Calculated properties

magnesium hafnium nitride (Mg₄HfN₄) (P-43m, #215) by TPSS → theoretical band gap 2.31 eV
hexagonal Ag2O (P-3m1), +1.5% biaxial strain in the (0001) plane by LAK → theoretical band gap 0.00 eV [expt.: Ag2O (Pn-3m): band gap 1.46 eV (p-type)]
potassium platinum carbide (K₂PtC₂) (P-3m1, #164), +3.6% shear strain between [11-20] and [1-100] by HSE06@PBE → theoretical band gap 1.63 eV
CuPt-ordered InAlP2 (R3m), at 1 GPa by PBEsol → theoretical band gap 1.24 eV [expt.: Al0.5In0.5P (alloy, F-43m): smallest direct gap 2.69 eV (film, 5 K)]
zirconium titanium tin sulfide (ZrTiSn₂S₈), ultrathin sheet, +1.5% biaxial strain in its plane by HSE06 → theoretical band gap 1.07 eV
HgIn (P-6m2) by PBE → theoretical band gap 0.00 eV [expt.: HgIn (R-3m): band gap 0 eV (a metal, no gap)]
zinc cadmium sulfide (Zn₇CdS₈) (P3m1, #156) by PBE → theoretical band gap 1.87 eV
hafnium zirconium sulfide (HfZrS₄) (Pmmn, #59) by HSE06@PBE → theoretical band gap 1.81 eV